First-principles data

When beta-trilithium nitride (P63/mmc) (compare: structure) is calculated with PBE, the volume in PBE is 8.64 Å³ per atom and the formation energy in PBE is -0.360 eV per atom. When Li3N (P6/mmm) is measured, the volume is 11.36 Å³/atom (diffraction) and the formation enthalpy is -164.56 kJ/mol (298 K).

When LaCuC (P42/mmc) (compare: mixture) is calculated with PBE, the volume in PBE is 18.21 Å³ per atom and the formation energy in PBE is -0.041 eV per atom.

We ran PBE on Si2(CN2)N2 (Aea2) (compare: mixture) and found that its volume in PBE is 13.55 Å³ per atom and its formation energy in PBE is -0.630 eV per atom.

We ran PBE on BeUO4 (Cmcm) (compare: mixture) and found that its volume in PBE is 12.80 Å³ per atom and its formation energy in PBE is -2.861 eV per atom.

We ran PBE on Sr3MgV2O9 (P-3m1) (compare: mixture) and found that its volume in PBE is 11.93 Å³ per atom and its formation energy in PBE is -2.728 eV per atom.

When BaScCu8 (R3m) (compare: mixture) is calculated with PBE, the volume in PBE is 18.23 Å³ per atom and the formation energy in PBE is -0.038 eV per atom.

When Ba5Ta2O10 (C2) (compare: mixture) is calculated with PBE, the volume in PBE is 16.87 Å³ per atom and the formation energy in PBE is -2.888 eV per atom.

When cubic perovskite barium titanium oxide (compare: structure) is calculated with PBE, the volume in PBE is 12.99 Å³ per atom and the formation energy in PBE is -3.090 eV per atom. In experiments on it, the volume is 12.89 Å³/atom (diffraction). In experiments on BaTiO3 (P4mm), the formation enthalpy is -1660 kJ/mol (298 K, Barin's thermochemical tables).

When ErOs3B2 (P6/mmm) (compare: mixture) is calculated with PBE (remark: 4f levels left out), the volume in PBE is 13.39 Å³ per atom and the formation energy in PBE is -0.332 eV per atom.